Computed values

* CsMgBeI5 [P1, triclinic]: HSE06 hybrid DFT (remark: without LO-TO splitting) top optical phonon 485 cm⁻¹
* CaNiLiGa [R3m]: HSE06 hybrid DFT (remark: without LO-TO splitting) top optical phonon 403 cm⁻¹
* MgVO3 [Cmcm, orthorhombic], -3% uniaxial strain parallel to [001]: PET-OMat-S+D3(BJ) (machine-learned potential) (remark: without LO-TO splitting) top optical phonon 963 cm⁻¹
* NbSi3C3Sn [Pm, monoclinic]: GGA-PBEsol (remark: without LO-TO splitting) top optical phonon 844 cm⁻¹
* Al2NP [Pmm2, orthorhombic]: MACE-MPA-0 (machine-learned potential) (remark: without LO-TO splitting) top optical phonon 663 cm⁻¹
* W2TaSi2C5 [P3m1, trigonal]: r2SCAN meta-GGA (remark: without LO-TO splitting) top optical phonon 776 cm⁻¹
* Cu2ZnHfS4 [I-42m, tetragonal], under biaxial strain of -0.8% in the (001) plane: r2SCAN meta-GGA (remark: without LO-TO splitting) top optical phonon 375 cm⁻¹
* Ba2ScZrO6 [C2/m, monoclinic], with the lattice vectors of Ba2YZrO6: r2SCAN meta-GGA (remark: without LO-TO splitting) top optical phonon 668 cm⁻¹
* Zn2Y [P6/mmm]: GGA-PBEsol (remark: without LO-TO splitting) top optical phonon 202 cm⁻¹
* Ta2CN [P3m1, trigonal], -3% biaxial (0001) strain at constant perpendicular cell length: r2SCAN meta-GGA (remark: without LO-TO splitting) top optical phonon 748 cm⁻¹
* La2W4SiGe3C2 [I4mm, tetragonal], uniaxially strained by +1.6% along [110], zero transverse strain: PET-MAD-S 1.6 (machine-learned potential) (remark: without LO-TO splitting) top optical phonon 734 cm⁻¹
* zinc-blende CdTe [F-43m], +4.5% shear strain between [001] and [110]: optB88-vdW (remark: doubtful: the differences between the cells may be largely numerical noise or rounding; without LO-TO splitting) top optical phonon 134 cm⁻¹ [measured: unstrained CdTe (F-43m): highest zone-centre phonon = 141 cm⁻¹ (Raman scattering)]